First-principles data

Q: What does GFN1-xTB (tight binding) give for fluorite-type CoSi2 (space group Fm-3m) (-1% uniaxial strain along [111]) (remark: without LO-TO splitting)?
A: The highest-frequency Γ mode without LO–TO splitting is 342 cm-1.

Task: estimate the DFT (PBE) result for ReW (space group Cmmm, no. 65) ((100) biaxial strain, ε = +1%) (remark: without LO-TO splitting).
Answer: highest-frequency Γ mode without LO–TO splitting 192 cm-1

Q: What does SevenNet-0 (machine-learned potential) give for Nb$_2$CaSrO$_6$ (space group I$\bar{4}$2m, no. 121) (remark: without LO-TO splitting)?
A: The highest-frequency Γ mode without LO–TO splitting is 694 cm-1.

Task: estimate the EAM (force field) result for Ni$_8$PdMg$_3$ (space group P$\bar{4}$m2, no. 115) (remark: without LO-TO splitting).
Answer: highest-frequency Γ mode without LO–TO splitting 329 cm-1

Task: estimate the DFT (PBEsol) result for α-Si$_3$N$_4$ (remark: without LO-TO splitting).
Answer: highest-frequency Γ mode without LO–TO splitting 1013 cm-1
As measured, it has a highest zone-centre phonon of 1034 cm⁻¹ (powder, Raman spectroscopy at room temperature).

Q: What does PBE+D3(BJ) give for Mo$_3$WS$_8$ (space group Pmm2, no. 25) (remark: without LO-TO splitting)?
A: The highest-frequency Γ mode without LO–TO splitting is 467 cm-1.

Task: estimate the SevenNet-l3i5 (machine-learned potential) result for RuNi3Si4 (space group Pm) (remark: without LO-TO splitting).
Answer: highest-frequency Γ mode without LO–TO splitting 403 cm-1

Q: What does PBE+D3(BJ) give for SnZnO$_2$ (space group P4mm, no. 99) (remark: without LO-TO splitting)?
A: The highest-frequency Γ mode without LO–TO splitting is 518 cm-1.